Simulation summary

compound  space group  system  theory  theoretical band gap [eV]  measured
Ti2V3Mo  R-3m  -  HSEsol  0.0  -
In3GaP4  Amm2  +0.75% biaxial strain in the (001) plane  DFT (PBEsol)  0.5  In0.75Ga0.25P (P63mc): band gap = 1.6 eV (nanostructure, 10 K, photoluminescence assigned to band-to-band emission)
CCdN2  R-3m  -  HSE12  4.0  -
ordered Ba0.5Sr0.5Al2Ge2  Cmmm  +4.5% shear strain between [100] and [001]  DFT (PBEsol)  0.0  -
Au2PRbSe4  I222  +1.5% biaxial strain in the (001) plane  hybrid DFT (HSE06)  2.2  -
Ta5Rh  Cmmm  +3% uniaxial strain along [100]  hybrid DFT (HSE06)  0.0  -
TiNi2Zn  P4/mmm  -  MS0  0.0  -
ordered Cu2Si0.25Ge0.75S3  P1  -  DFT (PBEsol)  0.6  -
Pt3Ni3Mg2  Pmmm  -  hybrid DFT (HSE06)  0.0  -
Ag2Ba2S2Se  C2/m  -  r²SCAN+D3(BJ)  1.4  -
MgPbTe6Zn4  P3m1  on the lattice of MgHgZn4Te6  hybrid DFT (HSE06)  1.5  -
Re2Te8VW  Imm2  -  rev-vdW-DF2  0.0  -